DFT results

Stillinger-Weber (force field) predicts that ordered Cd₀.₅Zn₀.₅Te (Pmn2₁) has an average volume per atom of 31.0 Å^3/atom.
optB88-vdW gives MgGeSe2 (R-3m) an average volume per atom of 22.7 Å^3/atom.
GFN1-xTB (tight binding) predicts that In₆ZnSiN₈ (P4̄2m) (remark: without LO-TO splitting) has an ω_max(Γ) of 636 cm^-1.
r2SCAN+D3(BJ) gives Mo₂O₂BrCl₇ (P1) an average Br nearest-neighbor distance of 2.446 angstrom.
DFT-r2SCAN predicts that cubic InN (+2% [110] uniaxial strain) has an average volume per atom of 15.8 Å^3/atom. As measured, unstrained InN (P63mc) has a volume of 15.39 Å³/atom (diffraction).
vdW-DF-cx gives MnO (Cmc21) a maximum site-projected spin moment of 4.201 μB. Experimentally, MnO (Fm-3m) has an ordered moment of 4.79 μB (for Mn).
EAM (force field) gives TaW2Mo (Imm2) an isotropic shear modulus μ (Hill approximation) of 121.5 GPa, a modulus of elasticity (Hill average) of 315.4 GPa, a ν_VRH of 0.298, an aggregate compressional wave velocity VP of 5.069 km/s, a shear sound speed (polycrystalline) of 2.721 km/s and a Debye temperature ΘD from the average sound velocity of 356.8 K.
DFT-r2SCAN gives In₄B₂As₃Sb₃ (P3m1) (lattice parameters set to Ga₄B₂As₃Sb₃ values) a DOS within ~0.4 eV of EF of 0.195 states/eV per atom.
DFT-PBEsol gives KTiF2Cl2 (P4/mmm) a compression modulus of 51 GPa.
r2SCAN+D3(BJ) predicts that ordered Al₀.₂₅In₀.₇₅Se₂ (Cm) (remark: doubtful: the cell and its end members may not have kept one structure) has an InSe₂–AlSe₂ mixing energy (C2/m endmembers as reference) of 16.75 meV/atom.
HISS predicts that GeBi2SeTe3 (R3m) has a calculated band-gap energy of 0.33 eV.
vdW-DF2 predicts that AgLaOSe (P4/nmm) has a formation energy of -2.19 eV per atom.
LDA (VWN) gives lithium oxide (Li₂O) (Pnma) a calculated Eg^dir of 5.771 eV.
DFT-r2SCAN predicts that Hg₆SSeTe₄ (P3m1) (remark: without LO-TO splitting) has an ω_max(Γ) of 240 cm^-1.
SevenNet-l3i5 (machine-learned potential) gives sodium magnesium zirconium telluride (Na₂MgZrTe₄) (P2/m) an average volume per atom of 29.5 Å^3/atom.
DFT-PBEsol gives L12 Mn3Pt (Pm-3m) an average volume per atom of 11.6 Å^3/atom. When Mn3Pt (Pm-3m) is measured, the volume is 14.08 Å³/atom (diffraction).
vdW-DF-cx gives MgHgSn2P4 (I-4) (+0.8% uniaxial strain along [001]) an average volume per atom of 25.5 Å^3/atom.
DFT-HSE06 predicts that intermetallic Ag₂Zn₃ (P3̄m1) has a lowest q = 0 optical phonon frequency ν_opt (minus sign if imaginary) of 51.60 cm^-1.
OFR2 gives intermetallic IrRu (Pmma) an average volume per atom of 13.8 Å^3/atom.
GW (G0W0 from PBE) gives magnesium cadmium zinc oxide (MgCdZn₃O₅) (R3m) a calculated Eg^dir of 1.429 eV.
DFT-HSE06 predicts that cesium yttrium tin chloride (CsYSnCl₆) (P312) has a calculated Eg^dir of 4.911 eV.
DFT-PBEsol gives strontium scandium oxide (Sr₂Sc₂O₅) (P4/mmm) a lowest q = 0 optical phonon frequency ν_opt (minus sign if imaginary) of -46.44 cm^-1, a mean clamped-ion dielectric constant of 4.323, a mean long-wavelength refractive index of 2.079 and an optical anisotropy Δn (ne − no) of -0.052.
DFT-PBEsol gives scandium nickel silicide (Sc₂Ni₂Si) (Immm) a lowest q = 0 optical phonon frequency ν_opt (minus sign if imaginary) of 162.8 cm^-1, an electron-phonon mass enhancement parameter λ of 0.490 and a mean free path of electrons at 300 K of 3.437 nm.
DFT-HSE06 predicts that Ag2In2TeSe3 (C2) has a formation energy of -0.51 eV per atom.
DFT-PBEsol gives Nb₂Cu₄TlKS₈ (Pm) a largest normal-mode wavenumber at the simulation cell's Brillouin-zone center of 444.6 cm^-1.
DFT-r2SCAN predicts that vanadium molybdenum nitride (V₃MoN₄) (P6̄m2) has an average volume per atom of 8.9 Å^3/atom.
DFT-r2SCAN predicts that intermetallic FeRh₃Al₂ (P4/mmm) (+1.5% [100] uniaxial strain) has a unit-cell parameter c of 8.933 angstrom, a crystallographic density Dx of 8.687 g/cm3, a mean nearest-neighbor separation of 2.580 angstrom, a minimum first-shell distance around Fe of 2.599 angstrom, a largest Fe–ligand distance in the first coordination shell of 2.599 angstrom and a mean lateral strain ε_lat of -0.491 %.
DFT-r2SCAN gives ordered Sr₀.₅Ca₀.₅N₂ (C2) (+2% [010] uniaxial strain) an a of 6.409 angstrom, a b of 4.110 angstrom, a unit-cell parameter c of 6.641 angstrom, a crystallographic density Dx of 3.604 g/cm3, a mean nearest-neighbor separation of 1.618 angstrom and a minimum first-shell distance around Ca of 2.316 angstrom.
DFT-HSE06 predicts that intermetallic Rh₂CuAl₃ (P3̄m1) has a DOS within ~0.2 eV of EF of 0.387 states/eV per atom.
DFT-r2SCAN gives Zr3N4 (R-3m) a formation energy of -1.81 eV per atom.
rSCAN predicts that hafnium niobium carbide (Hf₃NbC₄) (Pmmm) has a DOS within ~0.2 eV of EF of 0.203 states/eV per atom.
HSE12s predicts that intermetallic SrPtGa₃ (I4mm) has a DOS within ~0.2 eV of EF of 0.343 states/eV per atom.